{"formula": "WMoCo₆", "sg": "P6̄m2, hexagonal", "case": "ε_[0001] = +2%, uniaxial", "xc": "MS2", "net magnetic moment μ [μB/atom]": 0.53}
{"formula": "rutile VO₂", "sg": "P4₂/mnm, tetragonal", "xc": "DFT (PBE)", "net magnetic moment μ [μB/atom]": 0.33}
{"formula": "FeCoPtNi", "sg": "Pmmm, orthorhombic", "xc": "DFT (PBE)", "net magnetic moment μ [μB/atom]": 1.38, "measured": "Fe0.25Co0.25Ni0.25Pt0.25 (alloy, Fm-3m): saturation moment per atom = 1.456 μB (50 K, isothermal magnetization curve)"}
{"formula": "fcc Co", "xc": "DFT (r2SCAN)", "net magnetic moment μ [μB/atom]": 1.85, "measured": "saturation moment per atom = 1.74 μB (fcc, saturation magnetization)"}
{"formula": "Mn2Ir4HgGe", "sg": "R-3m", "case": "+3% biaxial strain in the (0001) plane", "xc": "DFT (PBEsol)", "net magnetic moment μ [μB/atom]": 1.02}
{"formula": "Ru₂Co₄NiPt", "sg": "P2/m, monoclinic", "case": "(010) in-plane biaxial strain of +1.5%", "xc": "DFT (PBE)", "net magnetic moment μ [μB/atom]": 1.03}
{"formula": "CdSn₃Cu₂O₆", "sg": "P4mm, tetragonal", "xc": "DFT-LDA", "net magnetic moment μ [μB/atom]": 0.00}
{"formula": "RuCo", "sg": "Pm, monoclinic", "case": "(001) in-plane biaxial strain of +0.75%", "xc": "DFT (PBEsol)", "net magnetic moment μ [μB/atom]": 0.44}
{"formula": "KFe2As2", "sg": "I4/mmm", "xc": "DFT (PBE)", "net magnetic moment μ [μB/atom]": 0.35}
{"formula": "Mn₃S₄", "sg": "Fd3̄m, cubic", "xc": "DFT-LDA", "remark": "not the ground state", "net magnetic moment μ [μB/atom]": 1.26}
{"formula": "Mn2CoNi5", "sg": "Pmmm", "xc": "revPBE", "net magnetic moment μ [μB/atom]": 1.21}
{"formula": "Fe₂AsBr", "sg": "P3m1, trigonal", "case": "under an applied pressure of 4 GPa", "xc": "DFT-LDA", "net magnetic moment μ [μB/atom]": 0.01}